Simulation summary

crystal	space group	system	theory	remark	result	measured
Ba2SrMgS4	P2/m	-	HSE06 hybrid DFT	-	E_form -1.99 eV per atom	-
AlAg	P-6m2	1 + 1 superlattice	HISS	-	DOS within ~0.4 eV of EF 0.195 states/eV per atom; GH 42.63 GPa; E_Hill 111.6 GPa; ν (Hill average) 0.308; polycrystalline longitudinal sound velocity 4.777 km s⁻¹; shear sound speed (polycrystalline) 2.515 km s⁻¹	-
HfZrNi2Si2Ge2	Pmm2	m/n superlattice, m = 1, n = 1	DFT-LDA	-	DOS within ~0.4 eV of EF 0.621 states/eV per atom	-
LaAgIn3	I4mm	-	DFT-LDA	-	DOS within ~0.4 eV of EF 0.356 states/eV per atom	-
AgInTe2	Pmn21	-	PET-OMat-S (machine-learned potential)	-	GH 10.82 GPa; E_Hill 29.31 GPa; highest Γ-point phonon frequency of the simulation cell 174.8 cm^-1; ν (Hill average) 0.354; polycrystalline longitudinal sound velocity 2.926 km s⁻¹; shear sound speed (polycrystalline) 1.390 km s⁻¹	AgInTe2 (I-42d): longitudinal speed of sound = 3.12 km/s (at room temperature, by ultrasonic pulse-echo, on a polycrystal); AgInTe2 (diamond-like, I-42d): transverse speed of sound = 1.516 km/s (ceramic, ultrasonic resonance interference)
Ti2Al3Pt3	R-3m	1 + 1 superlattice	HSEsol	-	mean atomic volume 14.7 Å³/atom	-
rock-salt PbTe	Fm-3m	-	DFT-LDA	-	mean atomic volume 32.3 Å³/atom	volume = 29.18 Å³/atom (diffraction)
ordered Ba0.5Sr0.5O2	C2/m	m/n superlattice, m = 1, n = 1	RPA@r2SCAN	-	E_form -2.14 eV per atom	-
ZnGa2Se2S2	P-42m	m/n superlattice, m = 2, n = 2	HLE17	-	me* 0.23 m₀	-
ZrTa3AlSn	Amm2	m/n superlattice, m = 2, n = 2	r2SCAN meta-GGA	-	E_form -0.05 eV per atom	-
Sb3S2	R-3m	-	r2SCAN meta-GGA	-	DOS within ~0.4 eV of EF 0.499 states/eV per atom	-
Zr4S4Se3Te	P3m1	-	r2SCAN+D3(BJ)	-	E_form -1.65 eV per atom	-
Ta3FeNi	Cmme	m/n superlattice, m = 2, n = 2	DFT (PBEsol)	-	magnetic moment 0.29 μ_B/atom	-
HfFeIrGa	F-43m	-	LAK	doubtful: it includes the strain energy of another functional's geometry	E_form -0.50 eV per atom	-
NiRuAl3	Cmmm	m/n superlattice, m = 1, n = 1	PET-OMat-S (machine-learned potential)	-	E_form -0.57 eV per atom	-
MgCrN2	P6_3/mmc	-	DFT (PBEsol)	-	mean atomic volume 8.5 Å³/atom	-
MgAt2	I-42d	-	DSH	-	theoretical energy band gap 4.57 eV	-
ScPtPdCd	I-4m2	-	r2SCAN meta-GGA	-	E_form -0.86 eV per atom	-
ST12 Ge	-	-	DFT-LDA	-	threshold energy for strong absorption (10 per micrometer) 0.986 eV; power reflection coefficient at 589 nm 66.03 %; n at 589 nm 5.751; imaginary part of the refractive index at 589 nm 4.706; n at 193 nm 0.775; imaginary part of the refractive index at 193 nm 2.581	Ge (Fd-3m): refractive index = 4.05 (at 3000 nm, 293 K)
InSn	P-3m1	m/n superlattice, m = 2, n = 2	DFT-LDA	-	mean atomic volume 25.4 Å³/atom	-
Ta2V2GeSi	P4mm	-	DFT-LDA	-	DOS within ~0.4 eV of EF 0.587 states/eV per atom	-
Sr2FeCuO4	Amm2	m/n superlattice, m = 1, n = 1	HSE06 hybrid DFT	-	theoretical energy band gap 0.00 eV	-
Mn2SSe2	-	sheet, two layers, turned 180°, Se over Se	HSE12s	-	magnetic moment 1.60 μ_B/atom	-
Ta2VFe	P4/mmm	-	PET-OMat-S (machine-learned potential)	-	GH 65.96 GPa; E_Hill 177.7 GPa; second-order elastic constant C11 269.7 GPa; second-order elastic constant C12 160.0 GPa; second-order elastic constant C13 145.7 GPa; second-order elastic constant C33 303.3 GPa	-
tetragonal scheelite BiVO4	I4_1/a	-	HSE06 hybrid DFT	-	theoretical energy band gap 3.39 eV	-
Sc4Fe4Si3Ge	Pm	-	HSE06 hybrid DFT	-	theoretical energy band gap 0.00 eV	-
Bi2TaNbO8	P2	m/n superlattice, m = 1, n = 1	mTASK	doubtful	me* 1.55 m₀	-
Ba3Ca3S5	Cm	1 + 1 superlattice	r2SCAN meta-GGA	-	average distance between Ca and its 5 nearest neighbours 2.913 Å; average distance between Ba and its 5 nearest neighbours 3.150 Å	-
Ga2BiSb	P-4m2	m/n superlattice, m = 1, n = 1	r2SCAN meta-GGA	-	ρ 6.415 g/cm³; ⟨dNN⟩ 2.691 Å; a-axis length 4.420 Å; c-axis lattice parameter 6.230 Å; average distance between Sb and its 4 nearest neighbours 2.677 Å; average distance between Bi and its 4 nearest neighbours 2.730 Å	-
HfZrCS	P-6m2	-	HSE06 hybrid DFT	-	theoretical energy band gap 0.00 eV	-
Hf2Ti2PdCu	Cmm2	2 + 2 superlattice	MACE-MPA-0 (machine-learned potential)	-	bulk modulus 122 GPa	-
TiMoS2TeSe	P3m1	m/n superlattice, m = 2, n = 2	DFT-LDA	-	DOS within ~0.4 eV of EF 0.435 states/eV per atom	-